{"formula": "hexagonal MoTe2", "case": "+3% shear strain between [1-100] and [0001]", "measured": "MoTe2 (P63/mmc): smallest direct gap = 1.06 eV (roughly, as the A exciton's energy, at an unstated temperature, by spectroscopic ellipsometry, on exfoliated multilayer flakes)", "xc": "HSE06 hybrid DFT", "theoretical minimum direct energy gap [eV]": 1.421}